First-principles data

Crystal & Symmetry & System & Method & Remark & Ionization energy [eV] & observed \\
\hline
InGa₂AlS₆(001) surface & C2/c, No. 15 & film thickness 12.4 Å & r2SCAN+SOC & - & 6.64 & - \\
LaBr₃ (lanthanum bromide) & - & (0001)-cut slab, thickness: approx. 11 Å & HSE06 & - & 7.16 & - \\
ordered Sn₀.₅Ge₀.₅(0001) surface & P6₃/mmc, No. 194 & 21.2 Å slab, dangling bonds saturated with H & r2SCAN+D3(BJ) & - & 4.47 & - \\
Cs₂CaCdI₆ & - & (101̄0)-cut slab, ~7 Å thick, outermost I replaced by Cl & HSE06 & - & 6.02 & - \\
WSSe & Pmma, No. 51 & two-dimensional crystal, layer number N = 1 & PBEsol & - & 5.43 & - \\
Hf2Zr3S7Se3 & - & Sn substituting for Hf (next to 2 S and 4 Se) in a sheet, 1 in 4 & vdW-DF-C09 & - & 6.21 & - \\
ordered Mg₀.₅Cd₀.₅Te(110) surface & Pmc2₁, No. 26 & film thickness 15.8 Å & r2SCAN & - & 5.83 & - \\
orthorhombic tin selenide & Pnma, No. 62 & two-dimensional crystal, 2-layer-thick film & MS2 & - & 4.54 & SnSe (orthorhombic (GeS-type, Pnma)): ionisation energy = 4.92 eV ((100) face, XPS secondary cut-off) \\
ZnGeO3 & Pnma & (100) surface, 10.1 Å film & PBEsol & - & 6.73 & - \\
CsSnSb & C2/m & (010) surface, 8.9 Å film & HISS & - & 3.85 & - \\
Y₄CSn₂(100) surface & I4/mmm, No. 139 & film thickness 4.7 Å & r2SCAN & - & 3.11 & - \\
CaZrO₃ (calcium zirconate) & Cmcm, No. 63 & (010) slab, film thickness 5.2 Å & HSE06 & - & 4.00 & - \\
LiO₂ (lithium superoxide) & Pbca, No. 61 & (001) slab, film thickness 3.7 Å & vdW-DF-cx & - & 6.17 & - \\
CaMnF₆(010) surface & C2/m, No. 12 & film thickness 11.4 Å & HSE06 & - & 9.91 & - \\
CsMnBr3 & P63/mmc & (10-10) surface, 6.5 Å film & PBEsol & not the ground state & 4.41 & - \\
Na3HoCl6 & P21/c & (010) surface, 3.6 Å film & HSE06 & - & 7.56 & - \\
inverse perovskite Ba₃GeO(001) surface & Pnma, No. 62 & film thickness 14.9 Å & r2SCAN & - & 1.73 & - \\
In₄GaAs₂Sb₃(010) surface & Imm2, No. 44 & film thickness 8.9 Å & HSE06 & - & 4.90 & - \\
Bi₅SbS₄Te₅ & Cm, No. 8 & two-dimensional crystal, 2-layer-thick film & LDA & - & 5.73 & - \\
RbAlSbH & R3m & (11-20) surface, 13.1 Å film & sX-LDA & - & 4.03 & - \\
HfNiGe & F-43m & (110) surface, 12.3 Å film & vdW-DF3-opt2 & - & 4.36 & - \\
SrHI & P4/nmm & sheet, 2 layers & HSE06+D3 & - & 7.02 & - \\
La2SnO5 & Pbam & (100) surface, 9.8 Å film & HSE06 & - & 6.69 & - \\
Cs2PtHgBr6 & I4/mmm & (100) surface, 11.7 Å film & HSE06 & - & 6.46 & - \\